Simulation summary

monoclinic bismuth diselenide (BiSe<sub>2</sub>) [C2/m] by HSE06+D3 → average volume per atom 27.8 Å³ per atom
β-TaRu by DFT-PBE → average volume per atom 16.0 Å³ per atom [measured: volume = 16.19 Å³/atom (diffraction)]
hexagonal YIrGa<sub>2</sub> [P6<sub>3</sub>/mmc] by DFT-r2SCAN → average volume per atom 18.8 Å³ per atom
cubic PuCoH<sub>8</sub> [Fm-3m] by DFT-r2SCAN → average volume per atom 6.5 Å³ per atom
tetragonal Mn<sub>2</sub>Fe<sub>2</sub>RhZn [P4/nmm] by DFT-r2SCAN → average volume per atom 13.2 Å³ per atom
YGe3 [Cmcm] by DFT-r2SCAN → average volume per atom 20.7 Å³ per atom
Sr2ScRuO6 [P21/c] by DFT-PBE → average volume per atom 12.9 Å³ per atom
tetragonal NaLa(O<sub>2</sub>)<sub>2</sub> [I-42d] by DFT-r2SCAN → average volume per atom 15.1 Å³ per atom
monoclinic Cr<sub>2</sub>V<sub>3</sub>O<sub>6</sub> [C2/m] by r2SCAN+U → average volume per atom 10.1 Å³ per atom
tetragonal tin monoxide by r2SCAN+rVV10 → average volume per atom 17.2 Å³ per atom [measured: volume = 18.13 Å³/atom (296 K, diffraction)]
trigonal KMnRuBr<sub>6</sub> [P312] by r2SCAN+U+rVV10 → average volume per atom 30.6 Å³ per atom
tetragonal PbInO<sub>2</sub>Cl [P4mm] by r2SCAN+rVV10 → average volume per atom 20.2 Å³ per atom
rhombohedral Tl<sub>4</sub>Ba<sub>3</sub>V<sub>4</sub>O<sub>15</sub> [R-3m] by r2SCAN+U → average volume per atom 16.9 Å³ per atom
rhombohedral Ba<sub>6</sub>Ho<sub>3</sub>AlO<sub>12</sub> [R-3] by DFT-HSE06 → average volume per atom 16.7 Å³ per atom
cubic CaCu<sub>3</sub>Pt<sub>4</sub>O<sub>12</sub> [Im-3] by DFT-PBE → average volume per atom 10.9 Å³ per atom [measured: volume = 10.50 Å³/atom (diffraction)]
cubic Mg<sub>6</sub>Ni<sub>23</sub> [Fm-3m] by DFT-r2SCAN → average volume per atom 12.4 Å³ per atom
rhombohedral Tm<sub>3</sub>AlS<sub>6</sub> [R3] by DFT-r2SCAN → average volume per atom 23.4 Å³ per atom
orthorhombic NbMn<sub>2</sub>Fe<sub>4</sub>Ga<sub>6</sub> [Immm] by DFT-r2SCAN → average volume per atom 13.8 Å³ per atom
rhombohedral Rb<sub>4</sub>Th<sub>3</sub>O<sub>8</sub> [R-3m] by DFT-PBE → average volume per atom 21.5 Å³ per atom
hexagonal ReOs [P-6m2] by DFT-PBE → average volume per atom 14.6 Å³ per atom
tetragonal nickel tetrafluoride (NiF<sub>4</sub>) [I4/mmm] by r2SCAN+U → average volume per atom 11.1 Å³ per atom
skutterudite rhodium triphosphide by DFT-PBE → average volume per atom 16.4 Å³ per atom
Ti3N4 [C2/m] by DFT-r2SCAN → average volume per atom 10.7 Å³ per atom
tetragonal CdInAlSe<sub>4</sub> [I-4] by r2SCAN+rVV10 → average volume per atom 27.3 Å³ per atom